Ti₃Pt₂NiSi₃ (Imm2) was studied in GGA-PBEsol, where its minimum optical phonon frequency ω_min at the Γ point (imaginary modes negative) equals 107.0 cm⁻¹.

Within WC, VNiGa (P6₃/mmc) is found to have a mean density of states in a window of roughly ±0.2 eV centred on E_F of 1.042 states/eV per atom.

Within HSE06@PBE, the (010) surface plane of NaMoO₃F (P2₁/m) (3.7 Å film) is found to have an electron affinity (EA) of 3.48 eV.

InGa₄PAs₄ (Imm2) was studied in sX-LDA, where its calculated direct band gap equals 0.929 eV.

The (001) surface of Ta2W (I4/mmm) (4.9 Å film) was studied in EAM (force field), where its γ_surf equals 2.43 J/m^2.

A two-dimensional crystal of WSSe (Pmma) (2 layers) was studied in HSE06+D3(BJ), where its calculated direct band gap equals 2.027 eV and its harmonic mean of the directional hole effective masses equals 0.984 m0. In experiments on WSSe (alloy, P63/mmc), the optical gap is 1.77 eV (1 layer, micro-photoluminescence peak).

Within TASK, Sc₅SnBi₄ (I4/m) is found to have a mean density of states in a window of roughly ±0.4 eV centred on E_F of 0.249 states/eV per atom.

ZrNi₂Al₅ (I4/mmm) was studied in GGA-PBEsol, where its mean density of states in a window of roughly ±0.4 eV centred on E_F equals 0.314 states/eV per atom.

A Br_S center in 3R-LiTiS₂ (5.56% Br) was studied in GGA-PBEsol, where its mean density of states in a window of roughly ±0.4 eV centred on E_F equals 0.450 states/eV per atom.

The (112̄0) surface plane of Sc₂C (R3̄m) (13.2 Å film) was studied in HSE, where its work function φ equals 2.84 eV.

Within DFT-LDA, a Ru_Fe center in FePd₂Au (P4/mmm) (1 in 8) is found to have a mean density of states in a window of roughly ±0.4 eV centred on E_F of 0.767 states/eV per atom, a degree of spin polarisation around E_F of -35.14 %, a M_tot per cell of 25.52 μ_B and a highest spin magnetic moment among all atomic sites of 3.060 μ_B.

A K_Sr center in SrNiSn₃ (I4mm) (1 in 5) was studied in HSE, where its energy of substitution equals 1.40 eV.

Within HSE, an Ag_Au center in FrAu₃Se₂ (P3̄m1) (1 in 18) (remark: doubtful: it relaxed to a cell whose proportions differ from the given one's by over 8%) is found to have an energy of substitution of -0.07 eV.

Bi2Sb2STe5 (Cm) was studied in DFT-LDA, where its compression modulus equals 39 GPa.

Within r²SCAN, a neutral K vacancy (site 1 of 2) in K3Nb2BiO9 (P-3m1) (30-atom cell) is found to have an average outward movement of the atoms coordinating the defect site of 0.020 angstrom and a maximum host-atom displacement of 0.057 angstrom.

Within HLE16, a two-dimensional crystal of SbS₂ (C2/m) (1 layer) is found to have a calculated E_gap of 2.00 eV.

The (101) surface plane of CaLa₂O₂ (I4/mmm) (12.0 Å film) was studied in HSE, where its mean density of states in a window of roughly ±0.2 eV centred on E_F equals 0.551 states/eV per atom.

Within GGA-PBEsol, a Cu_Ir center (site 1 of 4) in Sc₂HfIr₉ (P4/mmm) (1 in 18) is found to have an energy of substitution of 0.62 eV.

A Ru_Cu center (site 2 of 3) in Cu₂C₃S₃ (P1̄) (12.5% Ru) was studied in r²SCAN, where its mean density of states in a window of roughly ±0.4 eV centred on E_F equals 0.293 states/eV per atom.

Within GGA-PBEsol, HfZrTi₂Pd₄Cu₄Al₄ (I4̄2m) is found to have an average volume per atom of 14.8 Å³/atom.

Ga₅NP₄ (Imm2) was studied in GGA-PBEsol, where its calculated E_gap equals 0.22 eV.

Within rev-vdW-DF2, the (10-10) surface of Y4Ag2ZnAl (R-3m) (4.4 Å film) is found to have a mean density of states in a window of roughly ±0.2 eV centred on E_F of 1.087 states/eV per atom.

Within B3LYP, Cs6Pt3CP5 (P1) (close pair) (remark: doubtful: it includes the strain energy of another functional's geometry) is found to have an energy of the pair relative to the two isolated defects of -2.629 eV.

Within r2SCAN+D3(BJ)-ATM, an Y_Sr center in SrSc₂TiO₆ (Pmn2₁) (1 in 4) is found to have a M_tot per cell of 1 μ_B and a highest spin magnetic moment among all atomic sites of 0.633 μ_B.